DFT results

compound  space group  theory  cell volume per atom [Å^3/atom]  experiment
rhombohedral V6GaN  R-3  r2SCAN  12.6  -
Nb6Mo5Pt  Immm  r²SCAN+D3(BJ)  16.4  -
Cr4Sn  I4/m  HSE06  12.8  -
GaB4As3PSb  P1  PET-OMAD-S (machine-learned potential)  15.4  -
Mg3CdZn2Te6  Cm  MACE-MPA-0 (machine-learned potential)  33.4  -
Hf2N2O  I4/mmm  MACE-MPA-0 (machine-learned potential)  17.5  -
orthorhombic Ag2SiTe3  Cmc2_1  PBEsol  29.4  -
tetragonal VW2  I4/mmm  r2SCAN  14.9  -
orthorhombic TiAl2  Pmmn  PBEsol  16.3  TiAl2 (Cmmm): volume = 16.09 Å³/atom (diffraction)
SrAuAs  P-6m2  PET-OMat-S (machine-learned potential)  25.5  -
tetragonal LaScIn  P4/nmm  r²SCAN+SOC  30.1  -
monoclinic Sr2Ni2Pd4Sn  C2  PET-OMat-S (machine-learned potential)  19.6  -
hexagonal SrHOCl  P6_3mc  PBEsol  18.0  -
tetragonal YLuCu4O8  I-4  SevenNet-l3i5 (machine-learned potential)  10.9  -
orthorhombic ScTiNi4AlGa  Imm2  PBEsol  13.5  -
monoclinic Ba2Ir3O8  C2/m  r2SCAN  15.1  -